Simulation summary

| compound | symmetry | case | functional | remark | enthalpy of formation [eV/atom] | measured |
|---|---|---|---|---|---|---|
| LiCuAl2Se2S2 | C2 | superlattice with 1/1 periodicity | r2SCAN+D4 | doubtful: it includes the strain energy of another functional's geometry | -1.13 | - |
| Ca2SiGeO6 | Fm-3m | superlattice with 1/1 periodicity | RPA@r2SCAN | - | -2.79 | - |
| TaNb3Ni4 | I4mm | - | r²SCAN | - | -0.16 | - |
| MoTaO4 | P2/m | - | HSE06+D3(BJ) | doubtful: it includes the strain energy of another functional's geometry | -2.13 | - |
| Y2SnGe | Amm2 | superlattice with 3/3 periodicity | PET-MAD-S 1.6 (machine-learned potential) | - | -0.91 | - |
| NiIr2Si2 | P-3m1 | - | AM05 | - | -0.62 | - |
| BSiGeAs | P-4 | superlattice with 2/2 periodicity | r²SCAN | - | -0.03 | - |
| InGa2P2Sb | Imm2 | - | r²SCAN | - | -0.32 | - |
| Mg5Cd5Y2 | Pmma | superlattice with 2/2 periodicity | PBEsol | - | -0.16 | - |
| Ga2Se2Te | I41md | - | LDA | doubtful: it includes the strain energy of another functional's geometry | -0.45 | - |
| ZrNb2N | P4/nmm | - | PBEsol | - | -0.92 | - |
| Cu4InSb | F-43m | - | vdW-DF-cx | - | 0.07 | - |
| Ti2Pb | Cmcm | - | PET-OMat-S (machine-learned potential) | - | -0.05 | - |
| LuScSe2 | P-6m2 | superlattice with 2/2 periodicity | PET-MAD-S 1.6 (machine-learned potential) | - | -1.82 | - |
| Cr3Co | Pm-3n | - | MACE-MPA-0 (machine-learned potential) | - | 0.07 | - |
| Ti2Mo2S5Se3 | Cm | - | GAM | doubtful: it includes the strain energy of another functional's geometry | -0.45 | - |
| Ta5V5Ru2 | Pmma | 2 + 2 superlattice | HSE06 | - | -0.22 | - |
| VRh | Cmmm | - | rev-vdW-DF2 | doubtful: it includes the strain energy of another functional's geometry | -0.41 | - |
| ZrMnGaC | P-6m2 | - | PBEsol | - | -0.40 | - |
| Ag4PtAu | P-3m1 | superlattice with 1/1 periodicity | PBEsol | - | -0.03 | - |
| ScPd | Pm-3m | - | HSE06 | doubtful: it includes the strain energy of another functional's geometry | -1.03 | formation enthalpy -179 kJ/mol |
| La2Rh2B2CN | P4mm | superlattice with 1/1 periodicity | HSE06 | doubtful: it includes the strain energy of another functional's geometry | -0.92 | - |
| Mn2Mo2Fe | P4/m | superlattice with 1/1 periodicity | rMS-RPBEl | doubtful: it includes the strain energy of another functional's geometry | 0.15 | - |
| Cu4NiAg | Amm2 | - | PBEsol | - | 0.07 | - |